Computed values

formula & symmetry & system & theory & remark & result & measured \\
\hline
NbGaN₂ & P3m1 & - & PBEsol & - & product of resistivity and electron mean free path, averaged over directions 15.46 10⁻¹⁶ Ω m²; in-plane ρ0 × λ (⊥ c) 15.73 10⁻¹⁶ Ω m²; ρλ along the c-axis 14.96 10⁻¹⁶ Ω m²; Hill-averaged Poisson ratio 0.357; speed of sound (longitudinal, polycrystalline) 6.516 km/s; vt (polycrystal) 3.075 km/s & - \\
HgTe & P42/mnm & - & PBEsol & - & cell volume per atom 36.5 Å3/atom & HgTe (F-43m): volume = 33.50 Å³/atom (diffraction) \\
BaCd₂Sb & P4mm & - & PBEsol & - & cell volume per atom 31.3 Å3/atom & - \\
Rb₂Cd₂SSe₂ & C2/m & - & r2SCAN & - & minimum optical phonon frequency ω_min at the Γ point (imaginary modes negative) 33.14 cm-1; one-third of the trace of the high-frequency dielectric tensor 4.599; n_avg (long-wavelength limit, mean over directions) 2.145 & - \\
Rh₅Pt & Cmmm & - & SevenNet-0 (machine-learned potential) & - & minimum optical phonon frequency ω_min at the Γ point (imaginary modes negative) 83.49 cm-1 & - \\
Ni₃AuSn₂ & P-3m1 & - & PET-OMat-S (machine-learned potential) & without LO-TO splitting & highest Γ-point phonon frequency 209 cm-1 & - \\
Ta3TiVN5 & P3m1 & - & MACE-MPA-0 (machine-learned potential) & - & second-order elastic constant C44 52.71 GPa; Hill-averaged Poisson ratio 0.329; speed of sound (longitudinal, polycrystalline) 6.329 km/s; vt (polycrystal) 3.194 km/s; elastic Debye temperature θD 489.8 K & - \\
ScSeF & C2/m & +2.25% biaxial strain in the (001) plane, other dimensions held & r2SCAN+D3(BJ) & - & minimum optical phonon frequency ω_min at the Γ point (imaginary modes negative) 85.91 cm-1 & - \\